DFT results

| Formula | Symmetry | Case | Functional | Remark | Result | expt. |
|---|---|---|---|---|---|---|
| Ni2Si | Fm-3m | (110) surface, 9.4 Å film | PBE | - | density of electronic states g(E) within roughly 0.2 eV on either side of the Fermi level 0.523 states/eV per atom | - |
| hexagonal GaTe | P63/mmc | sheet, 4 layers | LDA | - | ionization potential 4.82 eV | GaTe (C2/m): ionisation energy = 4.95 eV |
| SnGeSi2O8 | #5 | neutral V_O defect (site 2 of 4), 24-atom supercell, referenced to the pure elements | PBE | - | energy of formation 3.27 eV | - |
| ordered Hf0.5Zr0.5O2 | #115 | - | r2SCAN0 | - | theoretical largest gap near E_F 7.050 eV; theoretical HOMO-LUMO gap 7.050 eV | - |
| FeSi-type PtGa(001) surface | - | film thickness 9.9 Å | r2SCAN | - | work function φ 4.66 eV | - |
| SnSiO4 | P-421m | - | PBE | - | theoretical energy band gap 1.74 eV | - |
| H4NBr | P-43m | (110) surface, 11.2 Å film | r2SCAN | - | surface energy γ 0.21 J m⁻² | - |
| SrAl2Si2 | #164 | Ga_Al defect, 1 out of 12 | PBEsol | - | density of electronic states g(E) within roughly 0.4 eV on either side of the Fermi level 0.164 states/eV per atom | - |
| Sn2Si3C2Ge3 | #8 | Sb_Sn defect (4-fold site), 1 out of 6 | PBEsol | - | lattice constant a 6.481 Å; b 3.743 Å; cell parameter along the c axis 15.85 Å; average nearest-neighbor distance at the doped site 2.202 Å; per-atom volume change ΔV/V_0 0.647 % | - |
| ordered Sn0.75Ge0.25Se2 | #164 | free-standing 2D crystal, 1-layer-thick film | HSEsol | - | theoretical smallest valence-to-conduction band gap at the same k-point 1.115 eV | - |
| Ca3Cu2O4Cl2 | I4/mmm | (101) surface, 3.8 Å film | SevenNet-l3i5 (machine-learned potential) | - | surface energy γ 0.67 J m⁻² | - |
| Ta4ZnNiSe10 | - | sheet | PBE | - | density of electronic states g(E) within roughly 0.4 eV on either side of the Fermi level 0.422 states/eV per atom; mixing energy relative to isostructural Ta2NiSe5 and Ta2ZnSe5 sheets 13.27 meV atom⁻¹ | - |
| PdNiGeSi(100) surface | #31 | film thickness 6.8 Å | r2SCAN | doubtful: it includes the strain energy of another functional's geometry | surface energy γ 1.52 J m⁻² | - |
| NbMoO4 | - | free-standing 2D crystal | r2SCAN | - | work function φ 7.51 eV | - |
| ZrTi2SnTe8 | #10 | neutral Te_Ti defect, 24-atom supercell, referenced to the pure elements | r2SCAN+rVV10 | doubtful: it includes the strain energy of another functional's geometry | energy of formation 3.20 eV | - |
| ThBi2(100) surface | #129 | film thickness 4.5 Å | r2SCAN | - | surface energy γ 0.68 J m⁻² | - |
| RuIr(001) surface | #59 | film thickness 4.7 Å | MACE-MPA-0 (machine-learned potential) | - | surface energy γ 3.46 J m⁻² | - |
| wurtzite InSb | - | - | PBE | - | mean atomic volume 36.1 Å³ per atom | InSb (F-43m): volume = 33.98 Å³/atom (diffraction) |
| ordered Ga0.5Al0.5Te | - | free-standing 2D crystal | r2SCAN | doubtful | conduction band minimum below the vacuum level 3.17 eV | - |
| InGaZnO4(11-20) surface | #160 | film thickness 6.7 Å | PBE | - | average nearest-neighbor distance ⟨d_NN⟩ 1.958 Å; slab thickness between the outermost nuclei 5.277 Å; separation of the closest pair of atoms 1.864 Å | - |
| Zr5C2N3 | #166 | S_C defect, 1 out of 8 | PET-OMAD-S (machine-learned potential) | - | substitution energy 0.02 eV | - |
| Co2Ni2GeSi3 | #6 | - | PBEsol | doubtful: the cell and its end members may not have kept one structure | enthalpy of mixing ΔH_mix from the Pm end members Ni4GeSi3 and Co4GeSi3 -18.55 meV atom⁻¹ | - |
| ordered Sr0.5Ca0.5(101) surface | #123 | film thickness 13.4 Å | HSE06 | - | theoretical energy band gap 0.00 eV | - |
| ordered Sn0.5Ge0.5O2 | #119 | In_Sn defect, 1 out of 5 | HSE06 | - | theoretical largest gap near E_F 2.381 eV; theoretical HOMO-LUMO gap 0.000 eV; M_tot per cell 1 μ_B; highest spin magnetic moment among all atomic sites 0.181 μ_B | - |